| crystal | space group | experiment | functional | average volume per atom [A^3/atom] |
|---|---|---|---|---|
| C12H14N4O6Zn | P-1 | volume 10.34 Å³/atom (273 K, diffraction) | r²SCAN+D4 | 9 |